Crystal & Space group & System & Functional & Volume [Å³ per atom] & experiment \\
\hline
TiIn$_3$N$_4$ & #6 & - & LDA & 14 & - \\
La$_2$CoGe & #160 & - & HSE06 & 30 & - \\
Sr$_4$As$_2$ClBr & #10 & -1% biaxial strain in the (100) plane & rev-vdW-DF2 & 32 & - \\
SnTe & Pnma & - & LDA & 30 & SnTe (Fm-3m): volume = 31.55 Å³/atom (diffraction) \\
Ce$_2$PdZnO$_6$ & #148 & - & r²SCAN & 13 & - \\
Hf$_4$Si$_2$AsPTe$_4$ & #121 & - & HSE06+D3(BJ) & 21 & - \\
InGaSbAs & #129 & - & GAM & 28 & - \\
Cd$_2$Be$_2$S$_3$Se & #38 & at 2.5 GPa & MACE-MPA-0 (machine-learned potential) & 20 & - \\